DFT results

Experimentally, unstrained ZrSiO4 (I41/a) has a = 4.776, c = 10.62 Å (diffraction). Experimentally, unstrained ZrSiO4 (reidite, scheelite type, I41/a) has a density of 5.16 g/cm³. At the HSE06 hybrid DFT level, reidite (ZrSiO<sub>4</sub>) (biaxially strained by +2.4% in the (001) plane) shows a unit cell dimension a of 4.842 angstrom, a lattice parameter c of 10.27 angstrom, a density ρ of 5.058 g/cm^3, a mean nearest-neighbor separation of 1.751 angstrom, a shortest Si–X distance (X in the first shell) of 1.662 angstrom and a maximum distance from Si to its first-shell neighbors of 1.662 angstrom.

At the rVV10 level, Bi1 P4 Sb3 Se4 (P1) shows an average volume per atom of 29.1 Å3/atom.

At the DFT-LDA level, Ba2 Ge1 O6 Si1 (P2<sub>1</sub>) (remark: doubtful: it includes the strain energy of another functional's geometry) shows a ΔH<sub>f</sub> of -2.95 eV/atom.

At the HSE06 hybrid DFT level, As1 Bi1 Lu2 O8 (C2) (fixed Lu<sub>2</sub>BiSbO<sub>8</sub> cell) shows a calculated minimum direct band gap of 2.895 eV.

At the r2SCAN meta-GGA level, Cu4 S6 Si1 Sn1 (Cm) (biaxially strained by -2.4% in the (001) plane) shows an average volume per atom of 18.1 Å3/atom.

According to r2SCAN meta-GGA, Al1 As6 In6 Sb1 (R3m) has an average volume per atom of 28.6 Å3/atom.

At the PET-OMat-S (machine-learned potential) level, Ba1 Cu2 Ge1 S3 Se1 (P1) ((100)-plane biaxial strain: +2%, cell clamped out of plane) (remark: doubtful: the cells may differ in a second way, such as a distortion that only some of them made, so their differences needn't come from the stated change) shows an average in-plane stress (σ<sub>xx</sub> + σ<sub>yy</sub>)/2 (tensile > 0) of 2.104 GPa.

At the DFT-LDA level, In1 S3 Sb1 (C2/m) shows a calculated minimum direct band gap of 1.108 eV.

According to HSE06+D3, α-KrF<sub>2</sub> (I4/mmm) (8 GPa) has a calculated band gap of 4.92 eV.

According to WC, ZrAuIn (P-6m2) has a calculated band gap of 0.00 eV.

At the SevenNet-0 (machine-learned potential) level, Al6 Ni1 Pt1 Rh4 (I4/mmm) shows a Voigt–Reuss–Hill shear modulus of 30.39 GPa, a polycrystalline Young's modulus (Hill) of 86.51 GPa, a maximum phonon frequency at Γ (simulation cell) of 340.3 1/cm, a mixing energy relative to Rh<sub>2</sub>NiAl<sub>3</sub> and Rh<sub>2</sub>PtAl<sub>3</sub> in the P4/mmm structure of -8.650 meV atom⁻¹, a VRH Poisson's ratio of 0.423 and a longitudinal sound velocity v<sub>l</sub> (polycrystalline) of 5.205 km/s.

At the GGA-PBEsol level, Cd1 Mg2 O4 Zn1 (R-3m) (+1% uniaxial deformation along [0001]) shows a calculated band gap of 1.72 eV.

At the GAM level, Lu2BiSbO6 (R3) shows a CBM effective mass of 0.64 mₑ.

At the r2SCAN meta-GGA level, In1 Rh2 Si1 (P4/mmm) shows a density ρ of 9.909 g/cm^3, a mean nearest-neighbor separation of 2.589 angstrom, a unit cell dimension a of 2.895 angstrom, a lattice parameter c of 6.973 angstrom and an average nearest-neighbor distance at the 14-coordinate In site of 2.991 angstrom.

According to GGA-PBEsol, Cd1 Pb1 S4 Sn2 (C2/m) has a B<sub>0</sub> of 58 GPa.

According to HSE06 hybrid DFT, Mg2 Na2 P1 Sb1 (P4/nmm) (2/2 superlattice) has a calculated band gap of 1.67 eV.